Computed values

| Compound | Symmetry | Case | Functional | Average volume per atom [A^3/atom] | experiment |
|---|---|---|---|---|---|
| RbCuNiF6 | Imma | - | r2SCAN meta-GGA | 14.2 | - |
| Ti2TcBe | Fm-3m | - | r2SCAN meta-GGA | 14.0 | - |
| CsTbCdTe3 | Cmcm | - | GGA-PBE | 39.4 | volume 37.03 Å³/atom (293 K, diffraction) |
| CsNaAg4Te3 | P4/mmm | - | GGA-PBE | 29.0 | - |
| YTe | P63/mmc | - | GGA-PBE | 29.5 | YTe (Fm-3m): volume 28.30 Å³/atom (diffraction) |
| NiMo2S4 | P-1 | - | r2SCAN meta-GGA | 15.9 | - |
| PdTe2Cl6 | P-1 | - | optB86b-vdW | 28.6 | - |
| BiRuSe | P21/c | - | r2SCAN meta-GGA | 21.2 | - |
| VFe4Zn3C | P4/mmm | - | GGA-PBE | 11.8 | - |
| MnO(SO4) | P4/n | - | r²SCAN+U | 10.1 | - |
| K2Ag2GeS4 | Fddd | - | r²SCAN+rVV10 | 24.2 | K2Ag2GeS4 (C2/c): volume 24.66 Å³/atom (diffraction) |
| MgTlBi | Pnma | - | r²SCAN+rVV10 | 29.6 | - |
| NaCaP | F-43m | - | r²SCANh | 25.7 | - |
| RbLi2NiF6 | P-1 | - | r²SCAN+U | 12.8 | - |
| FeCrO2(OH)2 | Pm | - | r²SCAN+rVV10 | 8.0 | - |
| K2CuAuCl6 | P21/c | - | r²SCAN+rVV10 | 24.7 | - |
| Ca2MnMoO6 | R-3 | - | r²SCAN+U | 11.6 | - |
| Rb2FeCl4 | I4/mmm | - | r²SCAN+U | 29.0 | - |
| KTlI2 | I4/mmm | - | r2SCAN meta-GGA | 49.5 | - |
| MnNi3 | P63/mmc | - | r2SCAN meta-GGA | 11.2 | MnNi3 (Pm-3m): volume 11.60 Å³/atom (diffraction) |
| NiTeO3 (nickel tellurite) | Pnma | - | r²SCAN+rVV10 | 11.4 | - |
| Ti6InPb | Fm-3m | nonmagnetic calculation | r2SCAN meta-GGA | 18.2 | - |
| HfTiNi6 | P4/mmm | - | r2SCAN meta-GGA | 12.0 | - |
| Ca4ZnO5 | P3m1 | - | HSE06 hybrid DFT | 13.7 | - |